{"formula": "MgSc2Se4", "sg": "Fd-3m, no. 227", "case": "on the lattice of MgSc2S4", "xc": "r2SCAN", "CBM effective mass [m₀]": 0.45}
{"formula": "Sc3TaO7", "sg": "C222_1, no. 20", "xc": "PBEsol", "CBM effective mass [m₀]": 1.52}
{"formula": "rutile GeO2", "sg": "P42/mnm", "xc": "PBE", "CBM effective mass [m₀]": 0.21}
{"formula": "SnSi6C7", "sg": "R3m, no. 160", "xc": "r2SCAN", "CBM effective mass [m₀]": 0.44}
{"formula": "Na2H3CO4F", "sg": "P21/m", "case": "+1% biaxial strain in the (010) plane", "xc": "r2SCAN", "CBM effective mass [m₀]": 0.58}
{"formula": "Cd3ZnS4", "sg": "Cm", "xc": "optB88-vdW", "CBM effective mass [m₀]": 0.13}
{"formula": "HfZr2TiO8", "sg": "Amm2, no. 38", "xc": "PBEsol", "remark": "doubtful", "CBM effective mass [m₀]": 1.33}
{"formula": "Li2TaNbO6", "sg": "R3, no. 146", "case": "-2% biaxial strain in the (0001) plane", "xc": "PBEsol", "remark": "doubtful: differences from other cells or methods may come from unequal k-meshes, smearings or other settings", "CBM effective mass [m₀]": 1.22}
{"formula": "Ga3Al3AsP5", "sg": "P1", "case": "at 1.5 GPa", "xc": "GLLB-SC", "CBM effective mass [m₀]": 0.36}
{"formula": "Zn3InGaO6", "sg": "R3m", "case": "+2.4% uniaxial strain along [1-100]", "xc": "PBEsol", "CBM effective mass [m₀]": 0.18, "measured": "unstrained Zn3InGaO6 (R-3m): electron mass 0.2 m_e (Seebeck coefficient against carrier density)"}
{"formula": "Sr2HfZrO6", "sg": "P4/mmm, no. 123", "case": "on the lattice of Sr2HfTiO6", "xc": "PBE", "CBM effective mass [m₀]": 0.47}
{"formula": "Y2TaNbO8", "sg": "C2", "case": "+2% biaxial strain in the (001) plane", "xc": "PBE", "remark": "doubtful", "CBM effective mass [m₀]": 3.29}
{"formula": "TiO2", "sg": "P4_2/nmc, no. 137", "xc": "PBE+U", "CBM effective mass [m₀]": 0.87, "measured": "TiO2 (anatase, I41/amd): electron mass 1 m_e (single crystal)"}
{"formula": "ZnCdSc4Se8", "sg": "C2, no. 5", "case": "on the lattice of ZnCdIn4Se8", "xc": "PBEsol", "CBM effective mass [m₀]": 1.29}
{"formula": "Sc2GaN3", "sg": "C2/m, no. 12", "case": "-1% uniaxial strain along [100]", "xc": "PBE", "CBM effective mass [m₀]": 0.37}
{"formula": "YLuSi2O7", "sg": "C2, no. 5", "case": "-1.6% uniaxial strain along [001]", "xc": "r2SCAN", "CBM effective mass [m₀]": 0.52}
{"formula": "ScSi2TaO8", "sg": "I-4m2, no. 119", "case": "+1.5% biaxial strain in the (110) plane", "xc": "rSCAN", "CBM effective mass [m₀]": 1.57}
{"formula": "ordered WS1.5Se0.5", "sg": "P3m1, no. 156", "case": "+1% uniaxial strain along [11-20]", "xc": "PBE", "remark": "doubtful", "CBM effective mass [m₀]": 0.51}
{"formula": "MoO3", "case": "sheet, +0.75% biaxial strain in its plane", "xc": "PBE+SOC", "CBM effective mass [m₀]": 0.63}
{"formula": "ScSn2NbO6", "sg": "P4/mmm", "xc": "r2SCAN", "remark": "doubtful", "CBM effective mass [m₀]": 0.46}
{"formula": "ordered PbS0.8Te0.2", "sg": "I-4m2, no. 119", "xc": "PBEsol", "CBM effective mass [m₀]": 0.65}
{"formula": "scheelite-type YVO4", "sg": "I41/a", "xc": "RPBE", "remark": "doubtful", "CBM effective mass [m₀]": 3.13}
{"formula": "Ba2InTaO6", "sg": "P4/mmm, no. 123", "xc": "PBE", "remark": "doubtful", "CBM effective mass [m₀]": 0.47}
{"formula": "Cs2VPbI6", "sg": "Fm-3m, no. 225", "xc": "revPBE", "CBM effective mass [m₀]": 0.61}